How well do first-principles methods describe Eu2Ge (Pnma)?

Volume: calculated: PBE 29.86 Å³/atom; r2SCAN 29.59 Å³/atom | lab: 31.35 Å³/atom (diffraction)